MgGeN2 (R-3m) / DFT (PBEsol) (remark: without LO-TO splitting) / maximum zone-center phonon frequency (no LO-TO splitting): 670 cm-1
YSc3GaN5 (R3m) / DFT (r2SCAN) (remark: without LO-TO splitting) / maximum zone-center phonon frequency (no LO-TO splitting): 658 cm-1
Ca8ZnCuO10 (R-3m) / MACE-MPA-0 (machine-learned potential) (remark: without LO-TO splitting) / maximum zone-center phonon frequency (no LO-TO splitting): 518 cm-1
Cd5Pb3Te8 (Cm) / PET-OMAD-S (machine-learned potential) (remark: without LO-TO splitting) / maximum zone-center phonon frequency (no LO-TO splitting): 166 cm-1
TaMo6 (Fmmm) / EAM (force field) (remark: without LO-TO splitting) / maximum zone-center phonon frequency (no LO-TO splitting): 281 cm-1
NiO (P42/mmc), [100] axis strained uniaxially by -2% / rigid-ion Morse (force field) (remark: without LO-TO splitting) / maximum zone-center phonon frequency (no LO-TO splitting): 790 cm-1; vs lab value: unstrained NiO (R-3m): highest zone-centre phonon 398.6 cm⁻¹ (295 K, infrared reflectivity)
Li4Zr2SiGeO10 (P-4m2) / MACE-MPA-0 (machine-learned potential) (remark: without LO-TO splitting) / maximum zone-center phonon frequency (no LO-TO splitting): 885 cm-1
InGaNAs (R3m) / DFT (PBEsol) (remark: without LO-TO splitting) / maximum zone-center phonon frequency (no LO-TO splitting): 544 cm-1
ZrTaVSi6 (P2) / PET-OMAD-S (machine-learned potential) (remark: without LO-TO splitting) / maximum zone-center phonon frequency (no LO-TO splitting): 404 cm-1
Ga2GeSiO7 (Cm) / DFT (r2SCAN) (remark: without LO-TO splitting) / maximum zone-center phonon frequency (no LO-TO splitting): 1062 cm-1
KNaLi2Se2 (P4mm) / PBE+D3(BJ) (remark: without LO-TO splitting) / maximum zone-center phonon frequency (no LO-TO splitting): 396 cm-1
Hg5Se4Te (I-4m2), [001] axis strained uniaxially by +1% / MACE-MPA-0 (machine-learned potential) (remark: without LO-TO splitting) / maximum zone-center phonon frequency (no LO-TO splitting): 154 cm-1